DFT results

Formula & Space group & System & Method & Remark & Result & experiment \\
\hline
Zr$_{2}$Ni & I4/mcm, No. 140 & pressurized to 1.5 GPa & EAM (force field) & - & volume per atom 17.6 Å³ per atom & Zr2Ni (I4/mcm) at ambient pressure: volume 18.47 Å³/atom (diffraction) \\
Ga$_{2}$NAs & R3m, No. 160 & - & GGA-PBEsol & - & volume per atom 17.0 Å³ per atom & - \\
Sn$_{2}$Ge$_{3}$Si$_{3}$ & Cm, No. 8 & uniaxial strain ∥ [100]: +2% & GGA-PBEsol & - & longest Ge–X distance (X = first-shell neighbor) 2.632 Å; strain averaged over the two transverse directions -0.351 % & - \\
Ge$_{3}$SiO$_{8}$ & Cmmm, No. 65 & +1.5% biaxial strain in (100), no Poisson relaxation & GGA-PBE & - & m$_{e}$* 0.23 m₀ & - \\
WMoN$_{2}$ & P3m1, No. 156 & pressurized to 6 GPa & GGA-PBEsol & - & volume change -1.474 % & - \\
Ag$_{2}$Se & Cmce, No. 64 & - & GGA-PBEsol & - & formation energy from the elements 0.00 eV per atom & Ag2Se (P212121): formation enthalpy -9 kcal/mol, or -0.13 eV/atom (298 K) \\
GaScIn$_{2}$N$_{4}$ & Cm, No. 8 & - & GGA-PBE & - & m$_{e}$* 0.13 m₀ & - \\
GeSi3 & R-3m & - & GGA-PBEsol & - & elastic constant C$_{33}$ 180.7 GPa; elastic constant C$_{44}$ 52.99 GPa; Poisson's ratio from the Hill-averaged bulk and shear moduli 0.227; Vickers hardness predicted by an empirical model 8.816 GPa; polycrystalline longitudinal sound velocity 7.259 km/s; transverse sound velocity v$_{t}$ of the polycrystalline aggregate 4.313 km/s & - \\
orthorhombic perovskite BaTiO$_{3}$ & - & - & GW (G0W0 from PBE) & - & calculated E$_{gap}$ 4.02 eV & BaTiO3 (perovskite, P4mm): band gap 3.22 eV \\
TlFeO3 & R-3c & - & PET-OMat-S (machine-learned potential) & - & Debye temperature derived from elastic moduli 368.0 K & - \\
w-BN & P63mc & +1.5% uniaxial strain along [0001] & GGA-PBE & - & E$_{strain}$ 4.038 meV atom⁻¹; uniaxial stress σ (positive in tension) 14.15 GPa & - \\
Hf$_{2}$Ta$_{3}$C$_{5}$ & C2/m, No. 12 & constrained to the Ti$_{2}$Ta$_{3}$C$_{5}$ lattice & rVV10 & - & density of states within about 0.2 eV of the Fermi energy 0.250 states/eV per atom & - \\
NaY$_{2}$ScS$_{4}$ & C2/m, No. 12 & uniaxial strain ∥ [010]: -1.5% & r²SCAN & doubtful: the average over energy may be far from the value at the Fermi level itself, and can even change the other way & density of states within about 0.2 eV of the Fermi energy 0.340 states/eV per atom & - \\
calcite-type FeBO$_{3}$ & - & spin-restricted & LDA & doubtful: it includes the strain energy of another functional's geometry & energy relative to the ferromagnetically initialized state -454.9 meV per Fe atom & - \\
MgAg2 & Immm & -0.75% uniaxial strain along [001] & EAM (force field) & doubtful: it relaxed to a cell whose proportions differ from the given one's by over 8% & lowest q = 0 optical phonon frequency ν$_{opt}$ (minus sign if imaginary) 82.36 cm-1 & - \\
HfTi$_{3}$Si$_{4}$ & Pm, No. 6 & (001) biaxial strain, ε = -4.5% & PET-MAD-S 1.6 (machine-learned potential) & - & volume per atom 14.6 Å³ per atom & - \\
TiN & - & under +3.6% shear between [110] and [001] & PET-OMAD-S (machine-learned potential) & - & lowest q = 0 optical phonon frequency ν$_{opt}$ (minus sign if imaginary) 526.5 cm-1 & - \\
HfZrO$_{4}$ & P-4m2, No. 115 & - & PBE0 & - & calculated direct gap E$_{g}$,dir 6.753 eV & - \\
B2 YCu & - & - & optB86b-vdW & without LO-TO splitting & highest-frequency Γ mode without LO–TO splitting 145 cm-1 & - \\
WMoO$_{6}$ & - & two-dimensional structure, biaxial in-plane strain ε = +1% & r²SCAN & - & calculated direct gap E$_{g}$,dir 1.032 eV & - \\
ZrSiC2 & R3m & -0.8% uniaxial strain along [0001] & HSE06@PBE & - & calculated direct gap E$_{g}$,dir 1.851 eV & - \\
NbVN$_{2}$ & Pmm2, No. 25 & (001) biaxial strain, ε = +0.8% & GGA-PBE & - & lowest q = 0 optical phonon frequency ν$_{opt}$ (minus sign if imaginary) 254.7 cm-1 & - \\
Mg$_{2}$CdPCl$_{3}$ & P4/mmm, No. 123 & - & GGA-PBE & - & incompressibility 53 GPa & - \\
Cd$_{3}$F$_{2}$Br$_{2}$Cl$_{2}$ & Fmmm, No. 69 & uniaxial strain ∥ [001]: +0.5% & LDA & doubtful & hole eff. mass (directional harmonic avg.) 0.678 m₀ & - \\